Computed values

HSE06, on the structure from r2SCAN run on aluminium antimonide in F4̄3m finished: electronic permittivity in HSE06 = 10.01; vs experiment: electronic permittivity 9.88 (cubic)
HSE06, on the structure from r2SCAN run on osmium disilicide in Cmce finished: electronic permittivity in HSE06 = 14.33
HSE06, on the structure from r2SCAN run on Y4Ga2O9 in P21/c finished: electronic permittivity in HSE06 = 3.43
HSE06, on the structure from r2SCAN run on LiTaO₂ in P6₃/mmc finished: electronic permittivity in HSE06 = 7.18
HSE06, on the structure from r2SCANh run on BaSc2(SeO3)4 in P-1 finished: electronic permittivity in HSE06 = 3.14
HSE06, on the structure from r2SCAN run on GaAl₃O₆ in R3̄ finished: electronic permittivity in HSE06 = 3.23
HSE06, on the structure from r2SCAN run on Na2SrAl4Si4O16 in Iba2 finished: electronic permittivity in HSE06 = 2.40
HSE06, on the structure from r2SCAN+rVV10 run on CaGe₂O₃ in Pnma finished: electronic permittivity in HSE06 = 4.36
HSE06, on the structure from r2SCANh run on β-lutetium orthoborate finished: electronic permittivity in HSE06 = 3.12
HSE06, on the structure from r2SCANh run on CuNbN2 in R-3m finished: electronic permittivity in HSE06 = 11.79
HSE06, on the structure from r2SCAN+rVV10 run on ZrS3 in P21/m finished: electronic permittivity in HSE06 = 6.53
HSE06, on the structure from r2SCAN run on beta-gallium sesquiselenide in Cc finished: electronic permittivity in HSE06 = 6.61; vs experiment: Ga2Se3 (phase not stated): electronic permittivity 8.9
HSE06, on the structure from r2SCAN run on BYF in C2/m finished: electronic permittivity in HSE06 = 2.37
HSE06, on the structure from r2SCAN+U run on ZnFe₂(AsO₄)₂(OH)₂ in P2₁/c finished: electronic permittivity in HSE06 = 3.61
HSE06, on the structure from r2SCAN run on In₃GaO₆ in R3̄ finished: electronic permittivity in HSE06 = 3.98
HSE06, on the structure from PBE0 run on Dy₂Pt₂O₇ pyrochlore finished: electronic permittivity in HSE06 = 5.68
HSE06, on the structure from r2SCAN run on fluorite calcium difluoride finished: electronic permittivity in HSE06 = 2.12; vs experiment: electronic permittivity 2.05 (fluorite, 300 K, FT-IR reflectivity and transmittance with Lorentz fit)
HSE06, on the structure from r2SCAN+rVV10 run on CdAlSbS in R3m finished: electronic permittivity in HSE06 = 7.31
HSE06, on the structure from r2SCAN+rVV10 run on SnO in Pca21 finished: electronic permittivity in HSE06 = 5.99
HSE06, on the structure from HSEsol run on InPS₄ in I4̄ finished: electronic permittivity in HSE06 = 4.97
HSE06, on the structure from r2SCAN+rVV10 run on CaZnF₄ in I4₁/a finished: electronic permittivity in HSE06 = 2.19
HSE06, on the structure from r2SCANh run on La3SbO3 in C2/m finished: electronic permittivity in HSE06 = 7.38
HSE06, on the structure from r2SCAN run on RbAlSiO₄ in Pna2₁ finished: electronic permittivity in HSE06 = 2.34
HSE06, on the structure from r2SCANh run on Hg₂SnSiP₄ in I4̄ finished: electronic permittivity in HSE06 = 11.58
HSE06, on the structure from r2SCAN+rVV10 run on stannite CuZn₂GaSe₄ finished: electronic permittivity in HSE06 = 6.82
HSE06, on the structure from r2SCANh run on calcium indium oxide in P2₁/c finished: electronic permittivity in HSE06 = 3.86
HSE06, on the structure from HSEsol run on Al₂GeTe in I4̄2d finished: electronic permittivity in HSE06 = 9.80
HSE06, on the structure from r2SCANh run on La₃AgO₆ in P2/m finished: electronic permittivity in HSE06 = 4.70
HSE06, on the structure from r2SCAN+rVV10 run on CuSbP2Se6 in R-3 finished: electronic permittivity in HSE06 = 9.08
HSE06, on the structure from r2SCANh run on Nb₂MoO₈ in P1 finished: electronic permittivity in HSE06 = 4.46
HSE06, on the structure from r2SCAN run on scheelite-type potassium tetraoxorhenate(VII) finished: electronic permittivity in HSE06 = 2.59
HSE06, on the structure from HSEsol run on Sr₂CdO₂Cl₂ in C2/m finished: electronic permittivity in HSE06 = 3.19